Computed values

formula, space group, case, theory, cell volume per atom [A^3/atom], expt.
Ge2O8SiSn, P2/m, (001)-plane biaxial strain: +1%, DFT (PBEsol), 10, -
AuCs2CuO2, C2/m, -, DFT (PBEsol), 27, -
Ag, Fm-3m, -, DFT (PBE), 18, volume = 16.87 Å³/atom (diffraction)
BaAlSiH, P3m1, -, DFT (PBEsol), 21, -
GeNbSiW, Pmm2, -, DFT (PBE), 16, -
Cs2F6NaSc, Fm-3m, -, r2SCAN meta-GGA, 17, -
HfPb3Se9Zr2, P3m1, -, r2SCAN meta-GGA, 30, -
Cd2Sb2Sr, P-3m1, -, r2SCAN meta-GGA, 31, volume = 30.04 Å³/atom (diffraction)
cobalt thiophosphate (CoPS3), C2/m, -, rev-vdW-DF2, 17, -
Co2RuSi8Ti, Pmmm, -, r2SCAN meta-GGA, 14, -
Al4Co2Ti, Cm, uniaxially strained by -1.5% along [001], r2SCAN meta-GGA, 13, -
ferroelectric orthorhombic zirconium oxide, -, -, DFT (PBE), 12, volume = 11.28 Å³/atom (diffraction)
Mg2N5P3Si4Zn2, P1, -, PET-OMat-S (machine-learned potential), 14, -
MoO6Sr2Ti, Fm-3m, -, SevenNet-l3i5 (machine-learned potential), 13, -
Hf5Ge3, P63/mcm, -, PET-OMat-S (machine-learned potential), 19, -
Mo2Ta2W, Fmmm, uniaxially strained by -0.8% along [001], EAM (force field), 16, -